Q: What does RPBE give for Zn$_3$O$_4$ (#227) (+2.4% biaxial strain in the (111) plane)?
A: The electronic DOS in a window of about ±0.4 eV centered on the Fermi energy is 0.886 states/eV per atom, the strain-induced change in total energy is 8.416 meV per atom and the mean in-plane stress (negative in compression) is 4.604 GPa.

Q: What does GGA-PBEsol give for Na$_3$AgO (#221)?
A: The cell volume per atom is 19.5 Å^3/atom.

Q: What does GGA-PBE give for AgPd$_2$AuIn$_2$ (#156) (+1.6% biaxial strain in the (11-20) plane, other dimensions held)?
A: The electronic DOS in a window of about ±0.2 eV centered on the Fermi energy is 0.383 states/eV per atom.

Q: What does r²SCAN give for Ge$_4$SSe$_7$ (#5)?
A: The shortest center-to-vertex distance in the S coordination polyhedron is 2.244 angstrom and the maximum first-shell S–neighbour separation r$_{max}$ is 2.244 angstrom.

Q: What does GGA-PBEsol give for NaLiV$_2$Se$_4$ (#10)?
A: The electronic DOS in a window of about ±0.2 eV centered on the Fermi energy is 0.989 states/eV per atom, the spin polarisation in the vicinity of the Fermi level is 99.56 % and the max. atomic spin moment m$_s$ is 1.857 μ_B.

Q: What does GGA-PBEsol give for tetragonal InGaAl2N4 (P-42m, tetragonal) (+1.6% uniaxial strain along [001])?
A: The electron effective mass is 0.20 m0.

Q: What does PET-OMAD-S (machine-learned potential) give for LiInBr$_2$ (#123)?
A: The formation enthalpy is -1.01 eV/atom.

Q: What does optB88-vdW give for hexagonal close-packed Lu (+1% biaxial strain in the (0001) plane)?
A: The electronic DOS in a window of about ±0.2 eV centered on the Fermi energy is 1.610 states/eV per atom, the mean magnitude of the group velocity on the Fermi surface is 3.295 10⁵ m/s, the strain-induced change in total energy is 2.001 meV per atom and the mean in-plane stress (negative in compression) is 1.129 GPa.

Task: estimate the r²SCAN result for TiSi (#65) (+1.5% biaxial strain in the (001) plane) (remark: without LO-TO splitting).
Answer: highest phonon wavenumber at q = 0 (without LO–TO splitting) 362 cm-1

Experimentally, PtSe2 (P-3m1) has a volume of 20.18 Å³/atom (diffraction).
Task: estimate the PBE+D3(BJ) result for CdI2-type PtSe$_2$.
Answer: cell volume per atom 19.8 Å^3/atom

Task: estimate the RPBE result for RuCoIrTiSi$_8$ (#25) (on the lattice of RuCoIrNiSi8).
Answer: electronic DOS in a window of about ±0.4 eV centered on the Fermi energy 0.395 states/eV per atom

Task: estimate the PET-OMat-S (machine-learned potential) result for Ta$_2$WC$_3$ (#63) (remark: without LO-TO splitting).
Answer: highest phonon wavenumber at q = 0 (without LO–TO splitting) 645 cm-1